First-principles data

La4Co2ZnCd2 in Pm, No. 6 by PBEsol => density of states within about 0.2 eV of the Fermi energy 0.804 states/eV per atom
MgPt5Al4 in P4/mmm, No. 123 by PBEsol => density of states within about 0.2 eV of the Fermi energy 0.377 states/eV per atom, C11 160.9 GPa, C12 191.3 GPa, C13 178.7 GPa, C33 192.4 GPa, C44 86.54 GPa
La2ZrO2 in I4/mmm by PBEsol => density of states within about 0.2 eV of the Fermi energy 1.567 states/eV per atom, G_Hill 22.50 GPa, VRH-averaged elastic modulus E 57.50 GPa, C11 82.39 GPa, C12 37.43 GPa, C13 26.19 GPa
YNbGe in I4/mmm, No. 139 by MS2 => density of states within about 0.2 eV of the Fermi energy 1.068 states/eV per atom
Mo4Ir2PtAg in Pmm2, No. 25 by SCAN => density of states within about 0.2 eV of the Fermi energy 0.539 states/eV per atom
La2NiAl4Ge2 in I4/mmm, No. 139, +2.4% biaxial strain in the (100) plane, other dimensions held by PBEsol => density of states within about 0.2 eV of the Fermi energy 0.508 states/eV per atom, strain energy per atom 13.41 meV per atom, average in-plane stress (tensile positive) 4.351 GPa
TaV5Rh2 in P-4m2, No. 115, +2% biaxial strain in the (001) plane by r2SCAN (remark: doubtful: the average over energy may be far from the value at the Fermi level itself, and can even change the other way) => density of states within about 0.2 eV of the Fermi energy 0.717 states/eV per atom
IrPt5 in C2/m, No. 12, at 16 GPa by PBEsol => density of states within about 0.2 eV of the Fermi energy 1.448 states/eV per atom
VRe in P21/m, No. 11, +4.5% shear strain between [010] and [100] by HSE06 => density of states within about 0.2 eV of the Fermi energy 0.404 states/eV per atom, mean Fermi speed 6.390 10⁵ m/s
SrAlB2O6 in R-3, No. 148, at 4 GPa by MN12-L => density of states within about 0.2 eV of the Fermi energy 0.767 states/eV per atom
LaYSbBi in R3m, +2% uniaxial strain along [11-20], other dimensions held by PBEsol => density of states within about 0.2 eV of the Fermi energy 0.163 states/eV per atom, mean Fermi speed 5.883 10⁵ m/s, strain energy per atom 3.800 meV per atom, uniaxial stress σ (positive in tension) 1.877 GPa
V3CrAl2C2 in P3m1, No. 156 by PBEsol => density of states within about 0.2 eV of the Fermi energy 0.600 states/eV per atom
BaMn2Ge2 in I4/mmm, +2% biaxial strain in the (001) plane by WC => density of states within about 0.2 eV of the Fermi energy 0.693 states/eV per atom, spin polarization near the Fermi level -30.96 %, max. atomic spin moment m_s 2.305 μB; vs lab value: unstrained BaMn2Ge2 (I4/mmm): ordered moment = 3.66 μB (for Mn, 2 K, neutron powder diffraction)
Ag3Cu5 in P2/m, No. 10, -1.5% biaxial strain in the (001) plane by HLE17 (remark: doubtful: the k-mesh, or the interpolation on it, may be too coarse) => density of states within about 0.2 eV of the Fermi energy 0.260 states/eV per atom
CuAu5 in C2/m, No. 12 by r2SCAN => density of states within about 0.2 eV of the Fermi energy 0.269 states/eV per atom
Mn2FeSn3 in Cmmm, No. 65 by r2SCAN => density of states within about 0.2 eV of the Fermi energy 0.587 states/eV per atom, spin polarization near the Fermi level -9.51 %, max. atomic spin moment m_s 3.438 μB